Simulation summary

Formula	Symmetry	Case	measured	Functional	Remark	Result
RbBi2	Fd-3m	-	-	LDA	-	bulk modulus 37 GPa
ordered Cd$_{0.6}$Zn$_{0.4}$Se$_{0.4}$Te$_{0.6}$	R3m	-	-	MACE-MPA-0+D3(BJ) (machine-learned potential)	without LO-TO splitting	highest zone-center phonon frequency 210 cm⁻¹
NaCl$_3$	R-3m	+1% axial strain along [1-100] at fixed cross-section	-	r²SCAN	-	computed smallest direct gap 2.603 eV
ordered CaS$_{0.8}$Se$_{0.2}$	C2/m	-	-	r²SCAN	-	volume 23.8 Å³ per atom
CrGa	Pm-3m	uniaxial strain ε = -0.8% along [111]	unstrained CrGa (R-3m): volume = 13.78 Å³/atom (diffraction)	MACE-MPA-0 (machine-learned potential)	-	volume 14.4 Å³ per atom
cubic SnO$_2$	Pa-3	-	SnO2 (P42/mnm): volume = 11.97 Å³/atom (diffraction)	PBEsol	-	volume 11.1 Å³ per atom
KBa$_2$BiO$_5$	Immm	-1% isotropic strain within the (010) plane	-	HSE06	doubtful	hole mass (harmonic mean over directions) 1.841 m_e
La$_2$Pd$_4$Al$_3$Si	P-4m2	lattice fixed to that of La$_2$Pd$_4$Ga$_3$Si	-	HISS	-	computed band gap 0.00 eV
Co$_4$Pd$_4$PtCu$_4$	I4/m	-	-	PBEsol	-	volume 12.5 Å³ per atom
CrCo$_2$CuN	P4/mmm	-	-	SevenNet-l3i5 (machine-learned potential)	without LO-TO splitting	highest zone-center phonon frequency 698 cm⁻¹
C$_3$H$_{20}$N$_4$O$_{10}$	Fmm2	-	volume = 8.10 Å³/atom (diffraction)	HSE06+D3(BJ)	-	volume 8.0 Å³ per atom
SnPb2Si13	P-42m	on the lattice of SnGe2Si13	-	PBEsol	-	bulk modulus 105 GPa